## In2AsSb (110) (Pmc21, No. 26), 15.4 Å film
PBEsol results
CBM depth below vacuum: 4.28 eV

## indium(III) phosphide (InP), slab cut parallel to the (100) plane, about 14 Å thick, with Sb for the outermost P
PBEsol results
CBM depth below vacuum: 3.97 eV

## In3BAs2Sb2 (010) (Cm, No. 8), 10.5 Å film
PBEsol results
CBM depth below vacuum: 4.11 eV

## Tl2TeCl2Br4 (110) (C2/m, No. 12), 11.9 Å film
WC results
CBM depth below vacuum: 4.17 eV

## Cd3Hg2S4Se (100) (I-4m2, No. 119), 4.2 Å film
LDA results
CBM depth below vacuum: 4.20 eV

## SnGe4 (110) (I41/a, No. 88), 9.8 Å film, hydrogen-capped
LDA results
CBM depth below vacuum: 3.31 eV

## NiAs-type barium monoxide (11-20), 7.5 Å film
HSE06 results
CBM depth below vacuum: 0.59 eV
experimental value: BaO (Fm-3m): electron affinity = 0.57 eV (powder, quoted from Tsou and Hensley)

## Li2ZrO3 (Cmmm), (010) surface, 19.0 Å film
PBEsol results
CBM depth below vacuum: 2.37 eV

## CdZn2Se3 (Cc), (010) surface, 18.4 Å film
LDA results
CBM depth below vacuum: 4.72 eV

## cadmium(II) iodide (CdI2) (P-3m1, No. 164), 2D sheet, 2 layers
LDA results
CBM depth below vacuum: 4.23 eV

## Mo2S3Te (C2/m), sheet, 1 layer
HSE06+D3 results
remark: doubtful
CBM depth below vacuum: 3.37 eV

## Mg2ZnO3, (001) film, about 13 Å thick ({100} on the underlying cubic axes), with Hg for the outermost Zn
HSE12s results
CBM depth below vacuum: 2.99 eV

## CsRbTlSb (100) (Imm2, No. 44), 6.9 Å film
PBEsol results
CBM depth below vacuum: 2.16 eV

## CaZn2Bi2 (P-3m1), (10-11) surface, 7.0 Å film
r2SCAN results
CBM depth below vacuum: 3.87 eV

## In3Al2P3Sb2 (010) (Cm, No. 8), 8.4 Å film
HSEsol results
CBM depth below vacuum: 3.88 eV

## clinopyroxene NaFeGe2O6 (001), 10.5 Å film
HSE06 results
remark: not the ground state
CBM depth below vacuum: 5.64 eV